DFT results

Within HSE, MgSr$_{2}$P$_{2}$ (No. 72) is found to have a computed band gap of 1.97 eV. Within DD-r²SCANH with spin-orbit coupling, InI (No. 63) is found to have a computed band gap of 1.93 eV. HgP₂Se₆Sn (P1̄, no. 2) was studied in DD-r²SCANH with spin-orbit coupling, where its computed band gap equals 2.28 eV. Within HSE, orthorhombic GeS (No. 62) is found to have a computed band gap of 1.69 eV. As measured, it has a band gap of 1.7 eV (orthorhombic distorted rocksalt). Within HSE, LuLa$_{5}$F$_{18}$ (No. 1) is found to have a computed band gap of 9.77 eV. Within HSE, NaSbSe2 (Pc) is found to have a computed band gap of 0.91 eV. Experiment gives NaSbSe2 (Fm-3m) a band gap of 1.3 eV (298 K, approximate). BiLa (No. 225) was studied in r²SCAN+rVV10, where its computed band gap equals 0.00 eV. Experimentally, it has a band gap of 0 eV (NaCl type, a metal, no gap). BiCdO2I (I4mm) was studied in HSE, where its computed band gap equals 2.52 eV. Experimentally, BiCdO2I (alloy, I4/mmm) has a band gap of 2.52 eV (nanostructure, optical absorption edge). Within HSE, pretulite (ScPO$_{4}$) is found to have a computed band gap of 6.70 eV. Experiment gives it an optical gap of 7.5 eV (powder, exciton peak in VUV luminescence excitation spectrum). Within r²SCAN, InGaS2 (P63mc) is found to have a computed band gap of 1.59 eV. Within r²SCAN, OsCaLiH$_{6}$ (No. 119) is found to have a computed band gap of 0.42 eV. Cu$_{2}$TlI$_{3}$ (No. 63) was studied in HSE, where its computed band gap equals 2.88 eV. RuYSi (No. 62) was studied in r²SCAN, where its computed band gap equals 0.00 eV. Within an optimally tuned hybrid with spin-orbit coupling, CsMoO$_{6}$I (No. 33) is found to have a computed band gap of 4.65 eV. As measured, CsMoO6I (Pna21) has a band gap of 3.1 eV (approximate). ZnCdTe$_{2}$ (No. 122) was studied in HSE, where its computed band gap equals 1.88 eV. Within HSE, AlOBr (No. 45) is found to have a computed band gap of 4.39 eV.